Calculated properties

- L21 TiCo$_{2}$Si: DFT (r2SCAN) formation enthalpy -0.69 eV/atom [experimental value: formation enthalpy = -245.6 kJ/mol (powder, 298 K, high-temperature direct synthesis calorimetry)]
- tetragonal GaCa$_{3}$SbO$_{7}$ [I4mm, tetragonal]: hybrid DFT (HSE06) calculated minimum direct band gap 4.31 eV, mass density 4.65 g/cc, decomposition energy (negative if stable) 108 meV atom⁻¹
- tetragonal CuYOSe [P4/nmm, tetragonal]: Boltzmann equation in the hybrid HSE06 mean ratio of phonon linewidth to phonon frequency at 300 K from the Boltzmann equation with HSE06 force constants 8.83 %
- orthorhombic Mn$_{2}$Ca$_{3}$O$_{7}$ [Cmc2$_{1}$, orthorhombic]: hybrid DFT (HSE06) mean free path above which phonons carry half of the heat at 300 K (Boltzmann transport, HSE06) 34.0 nm, four-phonon scattering fraction for heat-carrying phonons at 300 K (BTE, HSE06) 9.5 %, ratio of polycrystalline to single-crystal lattice thermal conductivity for 50 nm grains at 300 K in HSE06 64.3 %
- orthorhombic InCaON [Pca2$_{1}$, orthorhombic]: DFT (r2SCAN) phonon thermal conductivity κ$_{ph}$ in the direction where it is highest, from the Boltzmann equation with r2SCAN at 300 K 21.11 W/(m K)
- orthorhombic lutetium disilicide [Cmcm, orthorhombic]: DFT (r2SCAN) spectral width of the hyperbolic region 0.00 eV, metric chroma (C*) 5, lightness L* 75, a* 4, b* 3, lowest plasma energy E$_{p}$ over electric-field directions 3.43 eV
- tetragonal Sn$_{5}$SbTe$_{4}$ [I4/m, tetragonal]: r²SCAN+rVV10 formation enthalpy -0.21 eV/atom
- trigonal InGeS$_{3}$ [P$\bar{3}$1m, trigonal]: r²SCAN+rVV10 mass density 4.19 g/cc, decomposition energy (negative if stable) 6 meV atom⁻¹, cohesive energy E$_{c}$ 3.76 eV/atom